Simulation summary

formula  symmetry  case  experimental value  functional  result
HfNbZnIn  P4mm  -  -  HSE03  theoretical band gap 0.0 eV
RuAl7  Pmmm  -  -  PBEsol  mean density of states in a window of roughly ±0.2 eV centred on E_F 0.409 states/eV per atom; Hill shear modulus 48.58 GPa; VRH-averaged elastic modulus E 127.1 GPa; polycrystalline Poisson's ratio ν (Hill average) 0.308; aggregate compressional wave velocity V_P 6.657 km/s; polycrystalline transverse sound velocity 3.507 km/s
Ga4AlBN6  R3  +1% uniaxial strain along [0001]  -  TASK  theoretical band gap 3.9 eV
Ba2ZrSnO6  Fm-3m  at 4 GPa  BaZr0.5Sn0.5O3 (alloy, Pm-3m) at ambient pressure: band gap = 4.2 eV (UV-vis diffuse reflectance at room temperature)  PBEsol  theoretical direct band gap 4.441 eV
Cs5H4F  R-3m  -  -  SevenNet-l3i5 (machine-learned potential)  Hill shear modulus 1.70 GPa; VRH-averaged elastic modulus E 4.76 GPa; C11 10.33 GPa; C12 8.56 GPa; C13 5.76 GPa; C33 12.54 GPa
NaLi2BrI2  I4/mmm  at 2 GPa  -  PBEsol  volume per atom 24 Å³/atom
ScCu4Al  F-43m  -  -  r2SCAN  wavenumber of the lowest-lying optical phonon at the Brillouin zone centre (negative if imaginary) 95.57 cm-1
HfTiN  P3m1  -  -  PBEsol  theoretical band gap 0.0 eV